Simulation summary

We ran PBEsol on delta-vanadium(III) nitride and found that its elastic constant C44 is 130.2 GPa, its Poisson's ratio (Hill average) is 0.285, its longitudinal speed of sound in a polycrystal is 9.502 km/s, its transverse speed of sound in a polycrystal is 5.208 km/s and its elastic Debye temperature is 848.2 K. In the lab, VN (Fm-3m) shows a Debye temperature of 420 K (calorimetric). In the lab, VN (Fm-3m) shows a C44 of 133 GPa (film, line-focus acoustic microscopy) and a Poisson's ratio of 0.256 (film, VRH average of measured elastic constants). We ran PBE on cubic Ga2Ge2O7 (Fd-3m, No. 227) and found that its elastic constant C44 is 14.35 GPa and its Poisson's ratio (Hill average) is 0.385. When cubic rhodium aluminide (Pm-3m, No. 221) (constrained to the CoAl lattice) is calculated with PBEsol, the elastic constant C44 is 202.8 GPa, the Poisson's ratio (Hill average) is 0.313, the longitudinal speed of sound in a polycrystal is 8.158 km/s, the transverse speed of sound in a polycrystal is 4.253 km/s and the elastic Debye temperature is 632.4 K. When hexagonal FeCo2Ni (P-6m2, No. 187) is calculated with EAM (force field), the elastic constant C44 is 50.94 GPa, the Poisson's ratio (Hill average) is 0.347, the longitudinal speed of sound in a polycrystal is 5.281 km/s, the transverse speed of sound in a polycrystal is 2.558 km/s and the elastic Debye temperature is 383.2 K. We ran r²SCAN on palladium and found that its elastic constant C44 is 61.64 GPa. In experiments on it, the C44 is 71.7 GPa (fcc, 298 K). We ran MACE-MPA-0 (machine-learned potential) on hexagonal CoAgCu2 (P6/mmm, No. 191) and found that its elastic constant C44 is 26.19 GPa, its Poisson's ratio (Hill average) is 0.327, its longitudinal speed of sound in a polycrystal is 4.272 km/s, its transverse speed of sound in a polycrystal is 2.164 km/s and its elastic Debye temperature is 283.0 K. We ran PET-MAD-S 1.6 (machine-learned potential) on hcp Pb (P63/mmc) and found that its elastic constant C44 is 2.61 GPa, its Poisson's ratio (Hill average) is 0.436, its longitudinal speed of sound in a polycrystal is 2.111 km/s, its transverse speed of sound in a polycrystal is 0.710 km/s and its elastic Debye temperature is 76.26 K. Experiment gives Pb (Fm-3m) a Poisson's ratio of 0.43 (isotropic), a longitudinal speed of sound of 2160 m/s (rolled) and a transverse speed of sound of 0.7 km/s (isotropic). Experiment gives Pb (phase not stated) a Debye temperature of 88 K (14 to 573 K, calorimetric, mean value fitted over temperature range). We ran Stillinger-Weber (force field) on HgZn3S4 (P3m1) and found that its elastic constant C44 is 21.20 GPa, its Poisson's ratio (Hill average) is 0.361, its longitudinal speed of sound in a polycrystal is 4.742 km/s, its transverse speed of sound in a polycrystal is 2.208 km/s and its elastic Debye temperature is 268.1 K.